First-principles data

crystal, space group, system, observed, theory, remark, result
rock-salt TiC (001), -, 6.4 Å film, -, r2SCAN meta-GGA, -, mean distance to the nearest neighbour 2.128 Å; distance between the film's outermost nuclei 4.353 Å; shortest distance between two atoms 2.088 Å
alpha-Sn (001), "Fd-3m, #227", "6.5 Å film, hydrogen-capped", -, DFT-LDA, -, ionization potential 5.13 eV
GeSi4C (11-20), "P3m1, #156", 7.2 Å film, -, DFT (PBEsol), -, calculated band gap 0.00 eV
ZnSiP2, "P3m1, #156", -, -, DFT (PBE), -, density of states within about 0.2 eV of the Fermi level 0.212 states/eV per atom; mean Fermi velocity 3.367 10⁵ m/s
HfTi2VO8, P2/m, -, -, DFT-LDA, -, largest spin moment on one atom 0.922 μB
InGa2AlSb4, Ima2, -, -, r²SCAN+rVV10, -, mean electron effective mass 0.05 electron masses
Y2GaAlN4, Cm, -, -, DFT (PBE), doubtful: it includes the strain energy of another functional's geometry, formation energy -0.99 eV per atom
Mg2Cl3Br (11-20), "P-6m2, #187", 4.3 Å film, -, HSE03, -, calculated band gap 4.66 eV
CaTe, -, "(110)-oriented slab, about 9 Å thick", -, vdW-DF-cx, -, ionization potential 4.19 eV
TiNbCuAl5, "P4/mmm, #123", "neutral Nb on the Ti site (NbTi), 32-atom cell, from the pure elements", -, DFT (PBEsol), -, formation energy 0.02 eV
half-Heusler LuNiSb, F-43m, -, a = 6.219 Å (diffraction), DFT (PBEsol), -, lattice constant a 6.175 Å; density 10.03 g/cm³; mean distance to the nearest neighbour 2.674 Å; shortest distance between two atoms 2.674 Å
Bi2Te3, "R-3m, #166", "Cl incorporated on the Te sublattice (ClTe) (3-fold site), 1 in 21", -, PBE+D3(BJ), -, lattice constant a 4.421 Å; lattice constant c 29.81 Å; mean distance from the doped site to its 3 nearest neighbours 2.997 Å; change in volume per atom 0.005 %
zinc-blende HgTe (110), -, 4.6 Å film, -, DFT (PBE), doubtful: it includes the strain energy of another functional's geometry, surface energy 0.06 J/m²
Sn4Se5S3, Cm, "sheet, 3 layers", -, PET-MAD-S 1.6+D3(BJ) (machine-learned potential), -, cleavage energy 0.31 J/m²
InAlSb2 (11-20), "P3m1, #156", 4.5 Å film, -, DFT (PBEsol), -, electron affinity 3.78 eV
α-LiAlO2, R-3m, "(11-20) surface, 7.0 Å film", -, DFT (PBE), -, electron affinity 2.45 eV
Si5C2Ge3 (100), "Imm2, #44", 7.0 Å film, -, DFT-LDA, -, work function 4.69 eV
L10 NiPt (110), -, 7.7 Å film, -, DFT-LDA, -, net magnetic moment 0.50 μB per atom
fcc Pt, -, "neutral O interstitial defect (O(i)), 27-atom cell", -, DFT (PBEsol), -, largest shift of a host atom 0.240 Å
zinc-blende InP (110), -, 4.2 Å film, "electron affinity = 4.38 eV (single crystal, (110) face, photoelectric threshold minus gap)", HSE06@PBE, -, electron affinity 3.39 eV
MoSnSi, "P3_212, #153", "In incorporated on the Sn sublattice (InSn), 1 in 9", -, RPBE, -, calculated gap between filled and empty levels 0.000 eV
Co3AlFe2, "P-3m1, #164", -, -, DFT-LDA, doubtful: it includes the strain energy of another functional's geometry, formation energy -0.21 eV per atom
HfZrO4, P-4m2, "N substituting for O (10-fold site), 6.25% N", -, DFT (PBE), -, calculated widest gap near the Fermi level 2.915 eV; calculated gap between filled and empty levels 0.309 eV
CrGaS2Br2, "Pmm2, #25", "atomically thin sheet, 1 layer", -, DFT (PBE), -, net magnetic moment 0.50 μB per atom
Ge4H, -, "atomically thin sheet, with Br for the outermost H", -, r2SCAN meta-GGA, -, calculated band gap 0.26 eV
Ti4InAlC2, "P-6m2, #187", -, -, DFT (PBE), -, density of states within about 0.4 eV of the Fermi level 0.372 states/eV per atom
rhombohedral ZnIn2S4, -, "Sb incorporated on the S sublattice (SbS) (next to 3 In), 25% Sb", -, HSE06 hybrid DFT, "doubtful: a missing or small moment may come from starting with too little spin, or none", calculated gap between filled and empty levels 0.000 eV; net spin moment of the cell 0.000 μB; largest spin moment on one atom 0.000 μB
Ga2B2N2SbAs, "Pm, #6", -, -, r2SCAN meta-GGA, -, mean distance from As to its 3 nearest neighbours 2.113 Å; mean distance from Sb to its 3 nearest neighbours 2.228 Å
Cd2SeTe (11-20), "R3m, #160", 4.5 Å film, -, DFT (PBEsol), -, mean distance to the nearest neighbour 2.619 Å; distance between the film's outermost nuclei 2.978 Å; shortest distance between two atoms 2.569 Å
Sn3Ge3N8, Pm, "In substituting for Sn (site 2 of 3), 1 in 6", -, PET-OMAD-S (machine-learned potential), -, substitution energy 1.07 eV
3R-MoTe2, "R3m, #160", "atomically thin sheet, 2 layers", "MoTe2 (P63/mmc): ionisation energy = 4.9 eV ((0001) face, photoemission)", PW91, doubtful, ionization potential 4.85 eV
TiPtSeS2Te, -, atomically thin sheet, -, r2SCAN meta-GGA, doubtful, density of states within about 0.4 eV of the Fermi level 0.213 states/eV per atom